First-principles data

- tin oxide SnO$_{2}$ in P-3m1, trigonal: r2SCAN bulk elastic modulus 56 GPa; vs observed: SnO2 (cassiterite, P42/mnm): bulk modulus 200 GPa (isothermal)
- Ag$_{2}$BiGa$_{2}$Al$_{7}$S$_{16}$ in C2, monoclinic: HSE06 net magnetization 0.00 μB/atom
- actinium indium telluride Ac$_{2}$InTe in Cmcm, orthorhombic, (010) face: r2SCAN specific surface energy 0.40 J/m²
- praseodymium rhodium silicide PrRhSi$_{2}$ in Cmcm, orthorhombic, (111) face: r2SCAN specific surface energy 1.36 J/m²
- HfTi$_{3}$ intermetallic in P6$_{3}$/mmc, hexagonal: r2SCAN bulk elastic modulus 114 GPa
- Tb$_{2}$MgPd$_{2}$ intermetallic in P4/mbm, tetragonal, (201) face: RPBE ΔE_O (RPBE) -2.66 eV
- copper mercury gallium selenide CuHg$_{2}$GaSe$_{4}$ in I-4, tetragonal: HSE06 theoretical min. direct gap 0.44 eV, theoretical E$_{g}$ (with SOC) 0.35 eV
- ScPd6Si4 in P-6m2: r2SCAN bulk elastic modulus 176 GPa
- ScNi intermetallic in Pm-3m, cubic: r2SCAN cell volume per atom 15.6 A^3/atom; vs observed: volume 15.94 Å³/atom (diffraction)
- titanium molybdenum germanide Ti$_{4}$MoGe$_{3}$ in I4/mcm, tetragonal: r2SCAN net magnetization 0.00 μB/atom
- actinium tin telluride Ac$_{2}$SnTe in I4$_{1}$/amd, tetragonal: r2SCAN bulk elastic modulus 46 GPa
- Sc2Ni2In in P4/mbm: r2SCAN density ρ 6.33 g/cm3, energy above the lowest-energy combination of other phases 14 meV per atom, cohesive energy per atom 4.48 eV atom⁻¹, D(E$_{F}$) 0.53 per eV per atom
- BaPd$_{2}$Bi intermetallic in Pnma, orthorhombic: r2SCAN net magnetization 0.00 μB/atom
- D022 VAl$_{3}$ in I4/mmm, tetragonal: r2SCAN net magnetization 0.00 μB/atom
- Ag3B5O9 in P212121, (010) surface: r2SCAN specific surface energy 0.55 J/m²
- MgCuZn intermetallic in Imma, orthorhombic, (211) face: r2SCAN vacuum work function 4.14 eV
- Mg4Pd7Ga6 in Im-3m: r2SCAN cell volume per atom 16.1 A^3/atom
- lithium magnesium scandium oxide LiMg$_{6}$ScO$_{8}$ in Fm-3m, cubic: r2SCAN net magnetization 0.00 μB/atom
- Ag$_{4}$NiIr$_{3}$(SO$_{4}$)$_{8}$ in P-1, triclinic: r²SCANh formation energy -1.17 eV atom⁻¹
- LiTc3As2 in C2/m: r2SCAN bulk elastic modulus 64 GPa
- gallium titanium oxide Ga$_{2}$Ti$_{7}$O$_{6}$ in C2/m, monoclinic, (40-1) face: r2SCAN (remark: on (40−1), next to Ti) dissociation barrier of adsorbed H$_{2}$ (r2SCAN) 0.06 eV, r2SCAN TS energy for H$_{2}$ dissociation relative to the gas-phase molecule and clean surface -0.43 eV, E$_{FS}$(H$_{2}$ dissociation, adjacent fragments, r²SCAN) -1.95 eV
- ScHf5N6 in C2/m: LDA cell volume per atom 11.1 A^3/atom
- calcium tin telluride CaSn$_{3}$Te$_{4}$ in Pm-3m, cubic: optB86b-vdW formation energy -0.65 eV atom⁻¹
- As$_{2}$TeSe$_{6}$ in C2/m, monoclinic: r²SCAN+rVV10 cell volume per atom 24.3 A^3/atom